Simulation summary

HSE06 run on ZnCuSrGe2 (I-4m2, #119) finished: bulk modulus = 68 GPa
PET-OMat-S (machine-learned potential) run on PdCo6Sn4 (P3m1) finished: G_VRH = 29.72 GPa, Young's modulus (Voigt–Reuss–Hill average) = 81.50 GPa, elastic constant C11 = 180.9 GPa, elastic constant C12 = 98.89 GPa, elastic constant C13 = 86.89 GPa, elastic constant C33 = 102.1 GPa
r²SCAN+D3(BJ) run on C8H26Al2N4 (P-1, #2) (remark: doubtful: the cell isn't fully relaxed) finished: mean atomic volume = 8.2 Å3/atom
SCAN run on AlHf7C2N2 (Pmm2, #25) finished: calculated band gap = 0.00 eV
revTPSS run on CuCa2PbSi2O8 (P-3m1, #164) finished: formation energy per atom = -2.31 eV/atom
SevenNet-l3i5 (machine-learned potential) run on PbTiAs2O8 (C2/m) finished: mean atomic volume = 14.8 Å3/atom
optB88-vdW run on W2GeSn3 (Cm, #8) finished: D(E) averaged from about 0.2 eV below to about 0.2 eV above EF = 0.301 states/eV per atom
r2SCAN run on YLaBa8C10 (P4, #75), at the lattice parameters of Ba8LaYO10 finished: ⟨dNN⟩ = 2.493 Å, C-site bond distance averaged over the first neighbor shell = 2.681 Å
mTASK run on Ti2ZrSnO8 (P422, #89) (remark: doubtful) finished: hole eff. mass (directional harmonic avg.) = 2.141 m0
PET-OMAD-S+D3(BJ) (machine-learned potential) run on C2H18CdN2O12S2 (P-1, #2), under 0.5 GPa pressure finished: mean atomic volume = 8.6 Å3/atom; vs measured: C2H18CdN2O12S2 (P-1) at ambient pressure: volume 9.09 Å³/atom (293 K, diffraction)
PET-MAD-S 1.6 (machine-learned potential) run on HfBi2BaO6 (R3, #146), +0.75% [0001]/[1-100] shear strain finished: strain energy = 0.038 meV per atom, shear component of the stress tensor = 0.101 GPa
r2SCAN run on NiFe2Hf3 (I4/mmm, #139) finished: formation energy per atom = -0.19 eV/atom
PBEsol run on Au2Cs3I (C2/c, #15) finished: formation energy per atom = -0.65 eV/atom
PET-OMat-S (machine-learned potential) run on CsFe2Sb2 (I4/mmm) (remark: doubtful: it relaxed to a cell whose proportions differ from the given one's by over 8%) finished: G_VRH = 15.30 GPa, Young's modulus (Voigt–Reuss–Hill average) = 39.26 GPa, elastic constant C11 = 39.93 GPa, elastic constant C12 = 25.30 GPa, elastic constant C13 = 23.15 GPa, elastic constant C33 = 49.31 GPa
rSCAN run on Sr2NiH4 (I4/mmm) finished: calculated band gap = 0.39 eV
r²SCAN+rVV10+SOC run on InPdPt2Mg4 (R-3m, #166), at the lattice parameters of Mg4Pt2PdAg finished: calculated band gap = 0.00 eV
HSE12 run on Zn2CdMgTe4 (P3m1, #156) finished: calculated Eg^dir = 2.326 eV
PBEsol run on Ni2SnBi (P3m1) finished: formation energy per atom = -0.18 eV/atom
MS1 run on Al5Cu2Ni2Pt (P4mm, #99) finished: mean atomic volume = 12.7 Å3/atom
PBEsol run on Al3Co4Ti (P4/mmm, #123), biaxial ε∥ = +2.4%, (110) plane finished: calculated band gap = 0.00 eV
PET-OMat-S (machine-learned potential) run on Pt2YSb (P6_3/mmc, #194) finished: frequency of the lowest Γ-point optical mode (negative values denote imaginary frequencies) = 54.83 cm^-1
SevenNet-0+D3(BJ) (machine-learned potential) run on Ga4BAs2Sb3 (Imm2, #44) finished: G_VRH = 18.62 GPa, Young's modulus (Voigt–Reuss–Hill average) = 50.61 GPa, Poisson's ratio (Hill) = 0.359, empirically predicted hardness HV = 2.812 GPa, vL (polycrystal) = 3.846 km/s, transverse sound velocity vt of the polycrystalline aggregate = 1.805 km/s
PBEsol run on PdRuTi4 (P4/mmm, #123) finished: calculated band gap = 0.00 eV
MACE-MPA-0 (machine-learned potential) run on BaCaY4O8 (F-43m) finished: frequency of the lowest Γ-point optical mode (negative values denote imaginary frequencies) = 97.67 cm^-1